DFT results

compound  space group  case  functional  remark  result  experiment
tellurium monoiodide  Aea2  -  rev-vdW-DF2  -  calculated smallest direct gap 0.757 eV  TeI (α, P-1): optical gap 1.0 eV (powder, diffuse reflectance)
Th₂Si  I4/mcm  -  r2SCAN  -  density of states within about 0.2 eV of the Fermi level 0.618 states/eV per atom  -
Al₇P₄As₃  R3m  R3m atomic arrangement with 29% mixed pairs  PET-OMAD-S (machine-learned potential)  -  volume 21.5 Å³/atom  -
BaSrHf₂O₆  P4/mmm  +1.5% (110) biaxial strain  HSE06@PBE  -  calculated smallest direct gap 5.509 eV  -
BaCaVO₄  I4mm  +1.5% (100) biaxial strain  PBE  -  magnetic moment 0.12 μB/atom  -
AlBNP  P6̄m2  -  PBE+D3(BJ)  without LO-TO splitting  highest zone-center phonon 1022 cm-1  -
tin tetrafluoride  I4/mmm  -0.8% (001) biaxial strain  PBEsol  -  calculated smallest direct gap 3.449 eV  -
PbSiAs2  -  sheet  rSCAN  doubtful  electron affinity 3.58 eV  -
HfZr₂TiO₈  C222  -  PET-OMat-S (machine-learned potential)  -  volume 13.8 Å³/atom  -
ordered Mo₀.₅W₀.₅N  P3̄m1  -3.6% uniaxial deformation along [0001]  PBE  -  lattice constant a 2.890 Å; lattice constant c 5.539 Å; density 12.76 g/cm³; mean distance to the nearest neighbour 2.166 Å; shortest distance from W to its first shell of neighbours 2.163 Å; longest distance from W to its first shell of neighbours 2.163 Å  -
sulvanite Cu3NbS4  P-43m  +2% uniaxial strain along [001], other dimensions held  HSEsol  -  calculated band gap 2.63 eV  -
Sn₃SSe₂  Cmmm  +3.6% [100]/[001] shear strain  PBEsol  -  energy relative to the unstrained cell 1.874 meV/atom; shear stress 0.652 GPa  -
fluorite-type titanium dihydride  -  -  MACE-MPA-0 (machine-learned potential)  without LO-TO splitting  highest zone-center phonon 1270 cm-1  -
In₂AlAsSb₂  P3m1  -  PBE  -  formation energy -0.17 eV/atom  -
Bi2RuFeO6  R3  +0.5% biaxial strain in the (0001) plane  PBEsol  -  volume 12.1 Å³/atom  -
NaCl-type lanthanum nitride  -  +2% (001) biaxial strain  PBE+D3(BJ)  -  volume 19.0 Å³/atom  unstrained LaN (Fm-3m): volume 18.30 Å³/atom (diffraction)
PbMgCdSn₂S₅  Fmm2  I4mm atomic arrangement with 0% mixed pairs  PBE  -  volume 23.6 Å³/atom  -
rhombohedral perovskite BiAlO₃  -  at 2.5 GPa  PET-MAD-S 1.6 (machine-learned potential)  without LO-TO splitting  highest zone-center phonon 765 cm-1  -
MgMnTe₂  Cm  -  AM05  -  largest spin moment on one atom 4.279 μB  -
Ga₇As₆Sb  I4̄m2  -  PBEsol  -  volume 23.5 Å³/atom  -
ScAlGeO  R3̄m  -  r2SCAN  -  volume 16.2 Å³/atom  -
Zn2GeSiN4  Pc  -  PBEsol  -  calculated smallest direct gap 2.736 eV  -
rhombohedral Al4C3  R-3m  -  revPBE+D3(BJ)  -  calculated band gap 1.54 eV  band gap 2.3 eV (single crystal, optical absorption)
ordered Ge₀.₇₅Sn₀.₂₅  P4̄m2  +2.4% uniaxial deformation along [110]  TPSS  -  volume 26.9 Å³/atom  -